DFT results

FePd₃Si₂ in P2₁/m by DFT-PBEsol => modulus of rigidity 47 GPa, modulus of elasticity 132 GPa
Hf₂Se₃(001) surface in Fddd by DFT (r2SCAN) => surface energy σ 0.5 J/m2
La-327 (La₃Ni₂O₇) in Cmcm by hybrid DFT (HSE06) (remark: the magnetic order is undecided) => maximum local moment m_max 1.63 μ_B, magnetization 0.00 T; vs measured: ordered moment 0.66 μB (powder, for Ni, 4 K, muon spin rotation)
GdI₅RuY₃ in Aem2 by DFT (r2SCAN) => volume per atom 35 Å³/atom